Computed values

| compound | space group | system | theory | remark | calculated band gap [eV] | experimental value |
|---|---|---|---|---|---|---|
| InAl$_5$N$_6$ | #157 | on the lattice of GaAl5N6 | LAK | - | 4.42 | - |
| Mg$_3$ZnO$_2$S$_2$ | #25 | - | HSE | - | 2.90 | - |
| CuC$_4$N$_2$H$_4$Cl$_2$ | #12 | - | HSE06+D3(BJ) | - | 2.90 | - |
| PdNiF6 | R-3 | +1.5% shear strain between [0001] and [11-20] | HSE | doubtful: the k-points may have missed a band edge, or a crossing of bands | 3.57 | - |
| Sc$_2$RuIn | #123 | - | MS2 | - | 0.00 | - |
| MnS$_2$ (manganese disulphide) | #164 | - | HSE | - | 0.24 | MnS2 (Pa-3): band gap = 2.0 eV (approximate value quoted from Zhou et al.) |
| MgGaAsO | #29 | - | r²SCAN | - | 1.43 | - |
| herzenbergite (stannous sulfide) | - | -1% biaxial strain in the (100) plane | HSEsol | - | 1.17 | unstrained SnS (orthorhombic, Pnma): band gap = 1.08 eV |
| GaAlAs$_2$ | #156 | - | GGA-PBEsol | - | 0.70 | - |
| CsNaAsH | #156 | - | HSE | - | 1.61 | - |
| 2H-chromium disulfide | #194 | +5.4% shear strain between [11-20] and [0001] | r2SCANh | - | 1.30 | - |
| LaZr$_3$ | #25 | - | LDA | - | 0.00 | - |
| Li2RaGeSe4 | I-42m | +1.6% biaxial strain in the (001) plane, other dimensions held | HSE | - | 2.45 | - |
| FrNaCuPo2 | I-4m2 | - | HSE | - | 0.00 | - |
| VO (vanadium(II) oxide) | #129 | - | MN12-SX | - | 0.00 | - |
| ZrTi$_5$N$_6$ | #123 | - | HSE | - | 0.00 | - |